First-principles data

Formula  Space group  Case  measured  Theory  Calculated minimum vertical band gap [eV]
Al<sub>7</sub>GaN<sub>8</sub>  Cmmm  +2% biaxial strain in the (001) plane  -  HSE06  4.778
AlInP<sub>2</sub>  P-4m2  +1.5% biaxial strain in the (100) plane  Al0.5In0.5P (alloy, F-43m): smallest direct gap 2.69 eV (film, 5 K)  GW (G0W0@HSE06)  2.280
SrLaAuSTe2  Cmcm  -0.8% biaxial strain in the (001) plane  -  HSE06  1.472
Be<sub>2</sub>Cd<sub>3</sub>STe<sub>4</sub>  Imm2  -  -  HSE06  1.835